Benchmark for MoIr3 (P63/mmc)

Lattice constant a: calculated: r²SCAN 5.503 Å; PBE 5.537 Å; PBEsol 5.481 Å | measured: 5.487 Å (polycrystal, X-ray powder diffraction)
Lattice constant c: calculated: PBEsol 4.37 Å; PBE 4.413 Å; r²SCAN 4.387 Å | measured: 4.385 Å (polycrystal, X-ray powder diffraction)
Volume: calculated: SOGGA11 14.48 Å³/atom; HISS 13.97 Å³/atom; CHGNet 0.3.0 (machine-learned potential) 14.69 Å³/atom; r²SCAN 14.38 Å³/atom; PBE 14.64 Å³/atom; LDA 13.99 Å³/atom; PET-OMat-S (machine-learned potential) 14.6 Å³/atom; OFR2 14.3 Å³/atom; MACE-MPA-0 (machine-learned potential) 14.5 Å³/atom; PBEsol 14.21 Å³/atom; rMS-RPBEl 14.22 Å³/atom; PET-OMAD-S (machine-learned potential) 14.21 Å³/atom; HSE06 14.14 Å³/atom; SevenNet-0 (machine-learned potential) 14.76 Å³/atom | measured: 14.29 Å³/atom (diffraction)